Simulation summary

1. HfTlAlP2 (P-4m2), on the lattice of HfTlAlAs2: PBE (remark: doubtful: the k-mesh, or the interpolation on it, may be too coarse) density of electronic states g(E) within roughly 0.2 eV on either side of the Fermi level 0.711 states/eV per atom
2. B3 AlSb, +1.6% axial strain in the [110] direction: PBE+D3(BJ) lowest zone-centre optic mode frequency (negative when imaginary) 313.3 cm^-1
3. Ge1 O3 S1 (P21/m): LDA (remark: doubtful: it relaxed to a cell whose proportions differ from the given one's by over 8%) formation energy per atom -1.46 eV per atom
4. B1 Ga1 N1 P1 (P-6m2), (0001) in-plane biaxial strain of -1.2%: RPBE+D3 E_strain 8.631 meV atom⁻¹, average in-plane stress (tensile positive) -7.355 GPa
5. I1 K1 Pt1 S6 (P312), (10-10) in-plane biaxial strain of +1.5%: PBEsol E_strain 1.124 meV atom⁻¹, average in-plane stress (tensile positive) 0.448 GPa
6. B-alpha CsSnI3, +2% uniaxial deformation along [001], cell otherwise fixed: PBEsol (remark: doubtful: the gap is so narrow that the bands may be crossed or inverted) theoretical direct gap Eg,dir 0.124 eV
7. rhombohedral InSe, -3% axial strain in the [0001] direction: SevenNet-0+D3(BJ) (machine-learned potential) volume per atom 29.2 Å³/atom
8. Rb2AgSbCl6 (Fm-3m): LDA volume per atom 27.6 Å³/atom
9. Mg2CdZn3Se6 (P3m1), -0.5% biaxial strain in the (11-20) plane: AM05 theoretical E_gap 1.11 eV
10. rock-salt GeC (Fm-3m), (001) in-plane biaxial strain of +1.5%: r²SCAN (remark: without LO-TO splitting) highest optical phonon frequency at Γ 274 cm^-1
11. Mo1 S1 Se3 Sn1 (P3m1): rev-vdW-DF2 (remark: doubtful: it relaxed to a cell whose proportions differ from the given one's by over 8%) density of electronic states g(E) within roughly 0.2 eV on either side of the Fermi level 0.356 states/eV per atom
12. O3 Pb1 Zr1 (Amm2): GLLB-SC theoretical E_gap 4.79 eV
13. F3 Mg1 Rb1 (Pm-3m), cell parameters taken from CsMgF3: LDA static dielectric constant κ 7.2
14. Ba1 O6 Sr1 Ti2 (Pm), -3% axial strain in the [100] direction: HSE06 theoretical direct gap Eg,dir 3.881 eV [observed: Ba1 O6 Sr1 Ti2 (alloy, Pm-3m): smallest direct gap 3.96 eV (film, optical transmittance)]
15. Al1 Ga2 O6 Sc1 (R3): r²SCAN CBM effective mass 0.37 mₑ
16. InGaN2 (R-3m): PBE+D4 theoretical direct gap Eg,dir 0.676 eV [observed: In0.5Ga0.5N (alloy, wurtzite, P63mc): band gap 1.75 eV (film, 295 K, optical absorption)]
17. ZrO2 (P42/nmc): HSE06@PBE theoretical direct gap Eg,dir 6.172 eV [observed: ZrO2 (tetragonal, P42/nmc): smallest direct gap 5.87 eV (film, nanostructure, 5 nm layers in Al2O3 nanolaminate, Al2O3 absorption subtracted, optical transmission and reflection)]
18. Nb1 P2 Ta1 (Imm2), (010) in-plane biaxial strain of -1%: PET-MAD-S 1.6 (machine-learned potential) lowest zone-centre optic mode frequency (negative when imaginary) 151.4 cm^-1
19. Ge1 Ta2 Te1 (Imm2), (010)-plane biaxial strain: +3%, cell clamped out of plane: TPSS theoretical E_gap 0.00 eV
20. Au1 Pd1 Sn2 (P-3m1): LAK density of electronic states g(E) within roughly 0.2 eV on either side of the Fermi level 0.343 states/eV per atom, mean carrier speed at the Fermi energy 9.870 10⁵ m/s
21. As1 Ga6 P5 (P3m1), (0001) in-plane biaxial strain of +1%: GFN1-xTB (tight binding) E_strain 2.124 meV atom⁻¹, average in-plane stress (tensile positive) 1.476 GPa
22. chalcopyrite ZnGeP2 (I-42d), -3% biaxial strain in the (001) plane, other dimensions held: r²SCAN reciprocal of the direction-averaged inverse hole effective mass 0.222 mₑ, E_strain 24.33 meV atom⁻¹, average in-plane stress (tensile positive) -6.830 GPa [observed: unstrained ZnGeP2 (chalcopyrite, I-42d): hole mass 0.5 m_e]
23. Fe1 Mn1 Pd6 (P4/mmm): PET-OMat-S (machine-learned potential) formation energy per atom -0.19 eV per atom
24. Br2 Cs1 I1 Pb1 (P4/mmm), +1.6% axial strain in the [110] direction: PBEsol E_strain 0.569 meV atom⁻¹, uniaxial stress σ (positive in tension) 0.273 GPa